Simulation summary

HSE run on MgZn4Se4Te (space group Imm2), (010) surface, 8.2 Å film finished: conduction band minimum below the vacuum level = 3.4 eV
r²SCAN run on ZrW4Mo5 (space group P4/mmm), (110) surface, 8.9 Å film finished: electron work function = 4.6 eV
HSE run on ScTaCr4 (space group F-43m) finished: K0 = 223 GPa
OFR2 run on Hf2TiRu4Al (space group Pmmm) finished: density of states N(E) averaged over approximately EF ± 0.4 eV = 0.362 states/eV per atom
PET-MAD-S 1.6 (machine-learned potential) run on Fr2WBr6 (space group Fm-3m) finished: lowest zone-center optical phonon frequency (negative if imaginary) = -83.89 cm^-1
BEEF-vdW run on MnCo2Al4 (space group R-3m), Fe-on-Mn substitution, on 1 of 6 sublattice sites finished: density of states N(E) averaged over approximately EF ± 0.4 eV = 0.512 states/eV per atom, spin polarization near the Fermi level = 10.67 %, M_tot per cell = 0.501 Bohr magnetons, largest atomic spin magnetic moment = 2.759 Bohr magnetons
rSCAN run on (10-10)-oriented Pb6Se5Te surface (space group P-3m1), slab thickness = 7.5 Å finished: calculated lowest direct bandgap = 1.207 eV
HSE run on Cs2MoBr6 (space group Fm-3m), neutral He at an interstitial site, 36-atom host supercell finished: M_tot per cell = 8 Bohr magnetons, largest atomic spin magnetic moment = 1.771 Bohr magnetons
r²SCAN run on Zr5C4 (space group R-3m) finished: calculated E_gap = 0.0 eV
vdW-DF-cx run on Sc3Cu4Sn2 (space group P31m), Pt-on-Cu substitution (9-fold site), on 1 of 12 sublattice sites (remark: doubtful: it includes the strain energy of another functional's geometry) finished: substitution energy E_sub = -1.3 eV
GGA-PBEsol run on (100)-oriented CaBe2Ge2-type SrPd2Sb2 surface, slab thickness = 9.3 Å finished: electron work function = 4.0 eV
GGA-PBEsol run on Ag3Al5 (space group P2/m), neutral Al vacancy (next to 4 Ag and 8 Al), 32-atom cell, Ag-rich finished: defect formation energy = 0.7 eV
GGA-PBEsol run on NbCo2B2 (space group Cmc21) finished: density of states N(E) averaged over approximately EF ± 0.2 eV = 0.721 states/eV per atom
GGA-PBEsol run on ZrP2O7 (space group Pnnm), As-on-P substitution, on 1 of 8 sublattice sites (remark: doubtful: two programs disagree under PBEsol) finished: substitution energy E_sub = 4.0 eV
DD-RSH-CAM run on X1-La2SiO5, Lu-on-La substitution (8-fold site), on 1 of 8 sublattice sites finished: calculated largest energy gap near the Fermi level = 7.732 eV, calculated energy gap between occupied and unoccupied states = 7.732 eV; vs observed: La2SiO5 (P21/c): optical gap 4.94 eV (undoped, indirect-allowed Tauc plot, diffuse reflectance)
r²SCAN run on (11-20)-oriented Co2Pd3Ni surface (space group P3m1), slab thickness = 5.3 Å finished: mean NN distance = 2.448 Å, film thickness (nucleus to nucleus) = 4.194 Å, minimum atomic pair distance r_min = 2.327 Å
rev-vdW-DF2 run on GeSi2 (space group P21/m) finished: calculated lowest direct bandgap = 0.619 eV
GGA-PBEsol run on InGaZnO4 (space group R3m), Si substituting for O (next to 3 Ga), 1 in 28 finished: calculated largest energy gap near the Fermi level = 0.842 eV, calculated energy gap between occupied and unoccupied states = 0.317 eV; vs observed: undoped InGaZnO4 (R-3m): band gap 3.27 eV (powder, optical gap)
r²SCAN run on ordered TaAs0.5P0.5 (space group Cm) finished: ΔHf = -0.8 eV per atom
GGA-PBEsol run on CuHgF5 (space group P-1), In-on-Hg substitution, on 1 of 4 sublattice sites finished: M_tot per cell = 0.999 Bohr magnetons, largest atomic spin magnetic moment = 0.922 Bohr magnetons
HSE run on Cd2Zn2SeTe3 (space group P3m1), Bi substituting for Te (site 2 of 3), 1 in 12 (remark: doubtful) finished: M_tot per cell = 0.000 Bohr magnetons, largest atomic spin magnetic moment = 0.000 Bohr magnetons
DFT-LDA run on (11-20)-oriented Al2WO6 surface (space group P-31m), slab thickness = 7.2 Å (remark: doubtful: it includes the strain energy of another functional's geometry) finished: specific surface energy = 1.9 J/m^2
HSE run on BaSr2Ca4 (space group P3m1), (11-20) surface, 8.0 Å film (remark: doubtful) finished: density of states N(E) averaged over approximately EF ± 0.2 eV = 1.067 states/eV per atom
r²SCAN run on L12 Ni3Fe, Ir-on-Ni substitution, on 1 of 24 sublattice sites (remark: doubtful) finished: M_tot per cell = 42.54 Bohr magnetons